Calculated properties

Q: What does r2SCAN give for CrCu4 [I4/m] (on the lattice of CrIr4)?
A: The density of states within about 0.2 eV of the Fermi level is 0.442 states/eV per atom, the spin polarisation near the Fermi level is 12.64 % and the largest spin moment on one atom is 3.715 μB.

Task: estimate the PBEsol result for TaV$_{2}$C$_{2}$ [Immm, #71] (on the lattice of ZrV2C2).
Answer: density of states within about 0.2 eV of the Fermi level 0.464 states/eV per atom

Q: What does r2SCAN give for PtNi$_{2}$Ga [I$\bar{4}$m2, #119]?
A: The density of states within about 0.2 eV of the Fermi level is 1.257 states/eV per atom and the mean Fermi velocity is 2.193 10⁵ m/s.

Q: What does vdW-DF3-opt2 give for Ta$_{5}$Mo$_{2}$ [C2/m, #12]?
A: The density of states within about 0.2 eV of the Fermi level is 0.892 states/eV per atom.

Task: estimate the PBEsol result for Co2FeAl [Fm-3m].
Answer: density of states within about 0.2 eV of the Fermi level 0.280 states/eV per atom, mean Fermi velocity 5.997 10⁵ m/s, spin polarisation near the Fermi level 56.74 % and largest spin moment on one atom 2.689 μB
Experiment gives CoFe0.5Al0.5 (Pm-3m) an ordered moment of 2.68 μB (film, 10 nm, for Fe, 300 K, XMCD sum rules).

Task: estimate the HSE12s+SOC result for TaMo$_{2}$Pt$_{2}$Al$_{4}$ [C222, #21] (at 4 GPa).
Answer: density of states within about 0.2 eV of the Fermi level 0.578 states/eV per atom

Task: estimate the WC result for Nb$_{5}$Bi [Cmmm, #65].
Answer: density of states within about 0.2 eV of the Fermi level 0.868 states/eV per atom

Task: estimate the PBEsol result for V$_{4}$Co [Fmmm, #69] (at 12 GPa).
Answer: density of states within about 0.2 eV of the Fermi level 1.471 states/eV per atom, shear modulus (Hill average) 52.07 GPa, Young's modulus (Hill average) 146.3 GPa, Poisson's ratio (Hill average) 0.405, longitudinal speed of sound in a polycrystal 6.611 km/s and transverse speed of sound in a polycrystal 2.638 km/s